Crystal; Symmetry; measured; Method; V/N [Å3/atom]
Ag1 Al1 O4 Zn2; No. 121; -; DFT (LDA); 11.7
Ba1 Bi1 Ca1 O6 Sb1; No. 146; -; r2SCAN+D3(BJ)-ATM; 14.8
Ga2Al3Sb5; R3m; -; PET-OMat-S+D3(BJ) (machine-learned potential); 29.0
ordered K₀.₅Rb₀.₅IBr₀.₅Cl₀.₅; No. 1; -; HISS; 42.6
trichromium silicide; No. 225; Cr3Si (Pm-3n): volume 11.81 Å³/atom (diffraction); MACE-MPA-0 (machine-learned potential); 11.4
CsKLi2Te2; P4mm; -; DFT-PBEsol; 32.1
Pd1 Sc3; No. 71; -; r2SCAN+rVV10; 20.9
SrGaInS4; P4/nbm; -; DFT-PBEsol; 23.8